DFT results

r2SCAN run on h-thulium manganite (remark: 4f moments left out; the magnetic order is undecided) finished: maximum local magnetic moment = 3.16 μ_B, μ_0M = 0.26 T, energy of the lowest non-ferromagnetic order relative to the ferromagnetic state = -55 meV per magnetic atom
r2SCAN run on monoclinic ZrHf₂N(310) surface (C2/c) finished: work function φ = 3.89 eV
r2SCAN run on tetragonal Pd₃Mn₂(105) surface (I4/mmm) finished: DFT-r2SCAN adsorption energy of atomic hydrogen = -0.46 eV, DFT-r2SCAN adsorption energy of atomic oxygen = -0.14 eV, E_ads(H) − E_ads(O) (r2SCAN) = -0.33 eV
HSE06 run on trigonal LiGeSbTe₃ (P3m1) finished: calculated energy gap = 1.07 eV
HSE06 run on tetragonal CdAg₂GeTe₄ (I4̄) finished: calculated minimum vertical gap between the valence and conduction bands = 0.79 eV
r2SCAN run on Sr6Cu3N5 (P42mc), interstitial C (remark: may include the filling of a band) finished: interstitial carbon binding energy = -0.81 eV
r²SCAN+rVV10 run on rhombohedral SnSb₂Te₄ (R3m) finished: average volume per atom = 32.7 A^3/atom; vs experiment: SnSb2Te4 (R-3m): volume = 31.94 Å³/atom (diffraction)
r²SCANh run on monoclinic Nb₁₆Ca₇BaO₃₂ (Cm) finished: average volume per atom = 12.7 A^3/atom
r²SCAN+rVV10 run on monoclinic In₁₅VSb₈P₈ (C2) finished: average volume per atom = 29.3 A^3/atom
r²SCAN+rVV10 run on orthorhombic PuTe₃ (Cmcm) finished: average volume per atom = 30.5 A^3/atom
HSE06 run on tetragonal BeZn₃Se₄ (I4̄2m) finished: calculated minimum vertical gap between the valence and conduction bands = 2.98 eV
PBEsol run on LuFe6Sn6 (P6/mmm) finished: maximum local magnetic moment = 2.15 μ_B, μ_0M = 0.00 T, magnitude of the spin polarization at the Fermi level = 0.00 %, energy of the lowest non-ferromagnetic order relative to the ferromagnetic state = -26 meV per magnetic atom